Computed values

* hexagonal Ta$_{3}$GaB$_{2}$ (space group P6$_{3}$/mmc, #194): DFT-r2SCAN magnitude of C$_{Q}$(B) 0.213 MHz, B NQR frequency ν$_{NQR}$ (highest line) 0.106 MHz
* KEuVSe4 (space group P21/m): r2SCAN+rVV10 magnitude of C$_{Q}$(Eu) 160 MHz, Eu NQR frequency ν$_{NQR}$ (highest line) 44.4 MHz, principal component of the electric field gradient at the vanadium site -1.99 ×10²¹ V/m², asymmetry parameter of the electric field gradient at V 0.85, magnitude of C$_{Q}$(V) 2.50 MHz, V NQR frequency ν$_{NQR}$ (highest line) 0.494 MHz
* tetragonal CrRu$_{4}$Al$_{3}$ (space group I4/mmm, #139): DFT-r2SCAN magnitude of C$_{Q}$(Ru) 34.1 MHz, Ru NQR frequency ν$_{NQR}$ (highest line) 9.91 MHz
* orthorhombic Rb$_{2}$NaInP$_{2}$ (space group Ibam, #72): r2SCAN+rVV10 magnitude of C$_{Q}$(Na) 2.46 MHz, Na NQR frequency ν$_{NQR}$ (highest line) 1.24 MHz, principal component of the electric field gradient at the indium site -0.72 ×10²¹ V/m², asymmetry parameter of the electric field gradient at In 0.01, magnitude of C$_{Q}$(In) 13.5 MHz, In NQR frequency ν$_{NQR}$ (highest line) 2.24 MHz
* CsLuS2 (space group R-3m): r2SCAN+rVV10 magnitude of C$_{Q}$(Lu) 400 MHz, Lu NQR frequency ν$_{NQR}$ (highest line) 85.7 MHz, principal component of the electric field gradient at the sulfur site -0.51 ×10²¹ V/m², asymmetry parameter of the electric field gradient at S 0.00, magnitude of C$_{Q}$(S) 0.856 MHz, S NQR frequency ν$_{NQR}$ (highest line) 0.428 MHz
* SrCoN3 (space group Cmcm): DFT-r2SCAN magnitude of C$_{Q}$(Co) 19.2 MHz, Co NQR frequency ν$_{NQR}$ (highest line) 4.11 MHz
* hexagonal BaZnGe (space group P$\bar{6}$m2, #187): DFT-r2SCAN magnitude of C$_{Q}$(Zn) 31.7 MHz, Zn NQR frequency ν$_{NQR}$ (highest line) 9.51 MHz, principal component of the electric field gradient at the germanium site -2.26 ×10²¹ V/m², asymmetry parameter of the electric field gradient at Ge 0.00, magnitude of C$_{Q}$(Ge) 10.7 MHz, Ge NQR frequency ν$_{NQR}$ (highest line) 1.78 MHz
* rhombohedral KMg$_{3}$(CO$_{3}$)$_{4}$ (space group R32, #155): DFT-r2SCAN magnitude of C$_{Q}$(Mg) 4.58 MHz, Mg NQR frequency ν$_{NQR}$ (highest line) 1.37 MHz
* AlB2-type BaGa$_{2}$: DFT-r2SCAN magnitude of C$_{Q}$(Ga) 14.4 MHz, Ga NQR frequency ν$_{NQR}$ (highest line) 7.19 MHz [expt.: quadrupole coupling = 18.4 MHz (for Ga, for ⁶⁹Ga, by nuclear magnetic resonance, on a powder)]
* Cs(Cl2)(NO3)2 (space group P-1): DFT-r2SCAN magnitude of C$_{Q}$(N) 0.149 MHz, N NQR frequency ν$_{NQR}$ (highest line) 0.142 MHz, principal component of the electric field gradient at the chlorine site 51.9 ×10²¹ V/m², asymmetry parameter of the electric field gradient at Cl 0.08, magnitude of C$_{Q}$(Cl) 103 MHz, Cl NQR frequency ν$_{NQR}$ (highest line) 51.4 MHz
* orthorhombic CoC$_{4}$N$_{2}$H$_{4}$Cl$_{2}$ (space group Cmmm, #65): r2SCAN+rVV10 magnitude of C$_{Q}$(H) 0.199 MHz, H NQR frequency ν$_{NQR}$ (highest line) 0.153 MHz, principal component of the electric field gradient at the chlorine site -7.78 ×10²¹ V/m², asymmetry parameter of the electric field gradient at Cl 0.13, magnitude of C$_{Q}$(Cl) 15.4 MHz, Cl NQR frequency ν$_{NQR}$ (highest line) 7.71 MHz
* Sc5As2S (space group Pnma): DFT-r2SCAN magnitude of C$_{Q}$(S) 4.22 MHz, S NQR frequency ν$_{NQR}$ (highest line) 2.20 MHz
* hexagonal BaAuAs (space group P6$_{3}$/mmc, #194): r2SCAN+rVV10 magnitude of C$_{Q}$(As) 140 MHz, As NQR frequency ν$_{NQR}$ (highest line) 69.8 MHz
* orthorhombic CrMnPt$_{2}$ (space group Pmmm, #47): DFT-r2SCAN magnitude of C$_{Q}$(Mn) 12.9 MHz, Mn NQR frequency ν$_{NQR}$ (highest line) 3.86 MHz
* tetragonal Nb$_{2}$Co$_{2}$InSb (space group I$\bar{4}$2d, #122): DFT-r2SCAN magnitude of C$_{Q}$(Co) 12.7 MHz, Co NQR frequency ν$_{NQR}$ (highest line) 2.57 MHz, principal component of the electric field gradient at the indium site -0.67 ×10²¹ V/m², asymmetry parameter of the electric field gradient at In 0.00, magnitude of C$_{Q}$(In) 12.6 MHz, In NQR frequency ν$_{NQR}$ (highest line) 2.10 MHz
* NbRh5Ge (space group P4/mmm): DFT-r2SCAN magnitude of C$_{Q}$(Ge) 11.4 MHz, Ge NQR frequency ν$_{NQR}$ (highest line) 1.89 MHz